Sn2SrBa2Sb4 (#12) by r²SCAN -> lattice constant a 16.84 Å, lattice constant b 5.261 Å, lattice constant c 7.722 Å
Al2YLa (#225) by r²SCAN -> lattice constant a 7.415 Å
ordered Hg0.5Zn0.5S0.25Te0.75 (#8), cadmium-on-zinc substitution (next to 4 Te), on 1 of 8 sublattice sites by r²SCAN -> lattice constant a 16.25 Å, lattice constant b 4.396 Å, lattice constant c 7.565 Å, mean distance from the doped site to its 4 nearest neighbours 2.779 Å, change in volume per atom 1.397 %
CdSb2O6 (#162) by PBEsol -> lattice constant a 5.280 Å, lattice constant c 4.813 Å [measured: a = 5.24, c = 4.803 Å (powder XRD)]
D022 Pd3Nb, tin-on-palladium substitution (site 1 of 2), on 1 of 27 sublattice sites by r²SCAN -> lattice constant a 3.920 Å, lattice constant c 8.038 Å, mean distance from the doped site to its 12 nearest neighbours 2.854 Å, change in volume per atom 1.147 %
NbHf2C3 (#139) by r²SCAN -> lattice constant a 3.241 Å, lattice constant c 13.71 Å, density 11.21 g/cm³, mean distance to the nearest neighbour 2.262 Å, shortest distance between two atoms 2.249 Å
2H-TaS2 by r²SCAN+D3(BJ) -> lattice constant a 3.318 Å, lattice constant c 12.10 Å [measured: a = 3.315 Å (powder X-ray diffraction)]
GaBPSb (#8), selenium-on-phosphorus substitution (next to 1 B), on 1 of 6 sublattice sites by r²SCAN -> lattice constant a 19.49 Å, lattice constant b 3.796 Å, lattice constant c 6.675 Å, mean distance from the doped site to its nearest neighbour 2.117 Å, change in volume per atom 1.686 %
BiIn3Se6 (P21/m), Pb substituting for Bi, 1 in 4 by r²SCAN+D3(BJ) -> lattice constant a 11.21 Å, lattice constant b 4.023 Å, lattice constant c 12.93 Å, mean distance from the doped site to its 7 nearest neighbours 3.069 Å, change in volume per atom -1.248 %
TiNi3Si8 (R-3m), Co substituting for Ni (site 2 of 2), 1 in 12 by r²SCAN -> lattice constant a 3.719 Å, lattice constant c 41.37 Å, mean distance from the doped site to its 8 nearest neighbours 2.297 Å, change in volume per atom -0.287 %
Bi3SbGa2Te9 (#8) by r²SCAN+rVV10 -> lattice constant a 22.09 Å, lattice constant b 4.260 Å, lattice constant c 11.64 Å, density 6.744 g/cm³, mean distance to the nearest neighbour 2.862 Å, β of the conventional cell 113.7 °
Ta2Bi4O11 (#2), ruthenium-on-tantalum substitution (site 2 of 2), on 1 of 4 sublattice sites by HSE06 -> lattice constant a 6.572 Å, lattice constant b 7.623 Å, lattice constant c 9.966 Å, mean distance from the doped site to its 6 nearest neighbours 1.945 Å, change in volume per atom -1.519 %
Au2Cu3Al2, (001) film, about 13 Å thick (on the ordered crystal's own axes) by PBEsol -> lattice constant a 3.508 Å, lattice constant b 8.863 Å, mean distance to the nearest neighbour 2.547 Å, height between the outermost atoms 11.05 Å
AlMoV6 (#38), gallium-on-aluminum substitution, on 1 of 4 sublattice sites by r²SCAN -> lattice constant a 4.210 Å, lattice constant b 6.074 Å, lattice constant c 8.557 Å, mean distance from the doped site to its 14 nearest neighbours 2.793 Å, change in volume per atom -0.174 %
rock-salt InAs, niobium-on-indium substitution, on 1 of 16 sublattice sites by r²SCAN -> lattice constant a 5.677 Å, mean distance from the doped site to its 6 nearest neighbours 2.688 Å, change in volume per atom -0.381 %
Ga2Ta5C3 (#166), lithium-on-gallium substitution, on 1 of 8 sublattice sites by r²SCAN -> lattice constant a 3.101 Å, lattice constant c 48.90 Å, mean distance from the doped site to its 12 nearest neighbours 2.970 Å, change in volume per atom 0.346 %
Ni3Co4FeB4 (#38), manganese-on-cobalt substitution (next to 4 B, 2 Co and 9 Ni), on 1 of 12 sublattice sites by r²SCAN -> lattice constant a 7.168 Å, lattice constant b 4.162 Å, lattice constant c 7.029 Å, mean distance from the doped site to its 15 nearest neighbours 2.481 Å, change in volume per atom 0.808 %
BaMgPF (P4/nmm) by r²SCAN -> lattice constant a 4.319 Å, lattice constant c 9.519 Å [measured: a = 4.31, c = 9.503 Å (LaOAgS-type (1111) tetragonal, 293 K, powder XRD)]
IrKS2 (#160) by r²SCAN -> lattice constant a 3.693 Å, lattice constant c 20.50 Å
Cr3Ca2O8 (#12) by r²SCAN -> lattice constant a 10.99 Å, lattice constant b 5.899 Å, lattice constant c 4.976 Å
Rh3Ir2 (#2) by r²SCAN -> lattice constant a 3.816 Å, lattice constant b 6.033 Å, lattice constant c 6.038 Å
CoCa2Si2O7 (#113) by r²SCAN -> lattice constant a 7.816 Å, lattice constant c 5.002 Å [measured: a = 7.844, c = 5.027 Å (297 K, diffraction)]
In7P6As (P1), Si substituting for P (site 1 of 3), 1 in 18 by r²SCAN -> lattice constant a 5.936 Å, lattice constant b 7.277 Å, lattice constant c 9.413 Å, mean distance from the doped site to its 4 nearest neighbours 2.557 Å, change in volume per atom 0.356 %
InCoIrSc (#216) by r²SCAN -> lattice constant a 6.312 Å, density 10.85 g/cm³, mean distance to the nearest neighbour 2.733 Å, shortest distance between two atoms 2.733 Å